Calculated properties

With HSE06+BSE, we obtain for monoclinic I₄InK₂Na (P2/m, no. 10) an index of refraction at 589 nm (excitons included) of 2.280.
With r2SCAN meta-GGA, we obtain for tetragonal Ga₅IrZr (P4/mmm, no. 123) a V/N of 17 Å³ per atom.
With TM, we obtain for TlMgInI2Br4 (C2) a mh* (harmonic average over directions) of 0.856 m0.
With r2SCAN meta-GGA, we obtain for orthorhombic K₂MgNa₂P₄Zn₃ (Fmm2, no. 42) (+2% uniaxial strain along [100]) a V/N of 22 Å³ per atom.
With BEEF-vdW, we obtain for monoclinic AsBi₂Se (C2/m, no. 12) an electronic density of states near the Fermi level (within about 0.4 eV) of 0.467 states/eV per atom.
Calculations on orthorhombic CdTe₂Zn (Pmm2, no. 25) (-2% biaxial strain in the (001) plane) with r2SCAN+SOC yield a calculated Eg of 1.1 eV.
Calculations on triclinic selenium oxydifluoride (SeOF₂) (P1, no. 1) (at 2 GPa) with optB88-vdW yield a calculated Eg of 3.6 eV.
Calculations on tetragonal Fe₄Ga₃ (I4/mmm, no. 139) (on the lattice of Fe4Al3) with DFT-LDA yield a magnetization M of 1.3 μB per atom.
With HSE06+BSE, we obtain for scheelite-type sodium bismuth double tungstate (I4̄, no. 82) a binding energy Eb of the lowest-energy direct exciton of 0.877 eV, a spectral position of the lowest-energy bright exciton of 3.981 eV and an index of refraction at 589 nm (excitons included) of 2.284.
With r2SCAN meta-GGA, we obtain for monoclinic BaBrClH (Pm, no. 6) a V/N of 27 Å³ per atom.
Calculations on tetragonal AlCaPt₂Sc (I4̄m2, no. 119) with DFT (PBEsol) (remark: without LO-TO splitting) yield a top zone-centre optical mode of 326 cm^-1.
Calculations on Ba3HgN2O (P4/mmm) with HSE06 hybrid DFT yield an effective mass of electrons of 0.45 m0.
Calculations on orthorhombic B₄Mn₃ (Immm, no. 71) with r2SCAN meta-GGA yield an average nearest-neighbor distance of 1.935 Å, a lattice constant a of 2.943 Å, a lattice constant b of 3.003 Å, a c lattice constant of 12.88 Å and a mean interatomic distance between manganese and its 6 nearest neighbouring atoms of 2.208 Å. Experimentally, B4Mn3 (Immm) has a = 2.96, b = 3.032, c = 12.86 Å (diffraction, on the paper's own axes).
With DFT-LDA, we obtain for tetragonal Al₂SrTe₄ (P4/nbm, no. 125) a mh* (harmonic average over directions) of 0.280 m0.
Calculations on Zn8S3SeTe4 (P3m1) with BLYP (remark: doubtful: it includes the strain energy of another functional's geometry) yield a heat of formation of -0.6 eV/atom.
With DFT-LDA, we obtain for orthorhombic C₂CoLu (Amm2, no. 38) (+0.75% shear strain between [001] and [010]) (remark: doubtful) a ⟨vF⟩ of 2.513 10⁵ m/s.
With r2SCAN meta-GGA, we obtain for tetragonal Cl₈HfTh (I4̄m2, no. 119) (+1.5% biaxial strain in the (110) plane, other dimensions held) an εs of 18.
Calculations on tetragonal AlBa₂Zn (P4/mmm, no. 123) with PET-OMat-S (machine-learned potential) yield a V/N of 36 Å³ per atom.
With DFT (PBEsol), we obtain for ScIn3S6 (R3) a mh* (harmonic average over directions) of 0.891 m0, a Hill-averaged shear modulus GH of 26.78 GPa, an E_VRH of 72.48 GPa, a single-crystal elastic constant C11 of 127.1 GPa and a single-crystal elastic constant C12 of 71.97 GPa.
Calculations on Ag2Te (P212121) with r2SCAN meta-GGA yield an incompressibility of 56 GPa. Experimentally, Ag2Te (monoclinic beta-Ag2Te, P21/c) has a bulk modulus of 66.48 GPa (powder, 300 K, high-pressure XRD).
With r2SCAN meta-GGA, we obtain for LaPtBN (P4/nmm) (remark: doubtful) an e-ph resistivity at 300 K (I ∥ ab) of 34.47 μΩ-cm, an electron-phonon coupling parameter of 0.685 and an electronic mean free path ℓ at 300 K of 5.224 nm.
With r2SCAN meta-GGA, we obtain for tetragonal Fe₅Ga₂Ni (I4/mmm, no. 139) (-1% biaxial strain in the (100) plane) a lowest q = 0 optical phonon frequency ν_opt (minus sign if imaginary) of 100.1 cm^-1.
With DFT (PBEsol), we obtain for orthorhombic BiGaInP (P222₁, no. 17) an electronic density of states near the Fermi level (within about 0.2 eV) of 0.076 states/eV per atom.
Calculations on Be2Mg2Se3S (Cm) with DFT (PBEsol) yield a lowest q = 0 optical phonon frequency ν_opt (minus sign if imaginary) of 56.38 cm^-1, an average high-frequency dielectric constant of 5.367 and a n_avg (long-wavelength limit, mean over directions) of 2.317.